Computed values

half-Heusler HoPdBi, at a temperature of 600 K / r2SCAN meta-GGA / wavenumber below which modes carry 50% of the heat in a polycrystal with 100 nm grains: 62 cm⁻¹ / wavenumber below which modes carry 90% of the heat in a polycrystal with 100 nm grains: 111 cm⁻¹
monoclinic Fe₂SeS₃ (Pm) / r2SCAN meta-GGA (remark: signs depend on the cell's orientation) / piezoelectric strain coefficient d31: 0.1 pC/N / piezoelectric strain coefficient d32: 0.0 pC/N / piezoelectric strain coefficient d33: -0.5 pC/N / piezoelectric strain coefficient d35: 0.4 pC/N
tetragonal CrVAsO₆ (P4₂nm) / r2SCAN+U / E above hull: 0.0 meV per atom / ρ_calc: 5.28 g cm⁻³
γ-CuCl / r2SCAN meta-GGA (remark: without LO-TO splitting) / ω_max(Γ): 156 cm⁻¹; vs experimental value: highest zone-centre phonon 173 cm⁻¹ (single crystal, 80 K, Raman)
orthorhombic SrSnS₃ (Pnma), at a temperature of 600 K / r2SCAN meta-GGA / phonon thermal conductivity along the a axis: 0.91 W/m·K / b-axis lattice thermal conductivity: 1.8 W/m·K / phonon thermal conductivity parallel to c: 0.99 W/m·K
orthorhombic CaIn₂O₄ (Pnma), at a temperature of 300 K / r2SCAN meta-GGA / cubic force at classical thermal amplitudes (% of harmonic): 16 / percent of heat-carrying phonon scattering due to four-phonon processes: 20 / wave-like tunneling share of κL in percent: 15
monoclinic Ag₂CdSiSe₃S (Cm) / r2SCAN + SOC (remark: The undoped crystal's own electrons and holes change the coefficient by 10 μV/K or more up to 10¹⁸ per cm³ at 900 K, and the second set's often at heavier doping and lower temperature too. Those values hang on the gap, and on giving electrons and holes the same relaxation time. r2SCAN usually makes a gap too narrow. HSE06 gives these bands a gap of 1.51 eV) / σ/τ (undoped, best-conducting axis, 600 K): 0.00069 ×10¹⁸ per Ω m s / σ/τ (undoped, best-conducting axis, 900 K): 0.026 ×10¹⁸ per Ω m s / σ/τ (no doping, second principal direction, T = 600 K): 0.00065 ×10¹⁸ per Ω m s / σ/τ (no doping, second principal direction, T = 900 K): 0.025 ×10¹⁸ per Ω m s / undoped conductivity-to-relaxation-time ratio in the third most conductive principal direction at 600 K: 0.00046 ×10¹⁸ per Ω m s / undoped conductivity-to-relaxation-time ratio in the third most conductive principal direction at 900 K: 0.018 ×10¹⁸ per Ω m s
zircon-type YVO₄ / r2SCAN meta-GGA / high-frequency edge of the phonon DOS: 970 cm⁻¹ / highest long-wavelength LO phonon frequency ωLO: 968 cm⁻¹ / average phonon frequency: 391 cm⁻¹ / ΘD from the first moment of the phonon DOS: 749 K / max. phononic bandgap width: 267 cm⁻¹ / zero-point energy: 72.6 meV per atom
BaLaCuSe2S (Cmcm) / r2SCAN + SOC / equilibrium electron-hole pair density of the undoped crystal at 900 K: 2.4e+16 cm⁻³
α-Hf₂O(PO₄)₂ / r2SCAN meta-GGA / single-axis rms displacement u_rms (Hf, 0 K): 0.028 Å / single-axis rms displacement u_rms (P, 0 K): 0.038 Å / single-axis rms displacement u_rms (O, 0 K): 0.058 Å
monoclinic ZrSe₂S (P2₁/m) / r2SCAN+rVV10 / heat of formation: -1.3 eV per atom
rhombohedral CdInAsS (R3m) / r2SCAN and r2SCAN+rVV10 / ε∞: 8.55 / ionic part of the relative permittivity: 3.53 / refractive index: 2.92 / Δn: 0.213 / reflectivity below the band gap: 0.240 / electronic polarizability: 18.2 Å³ per formula unit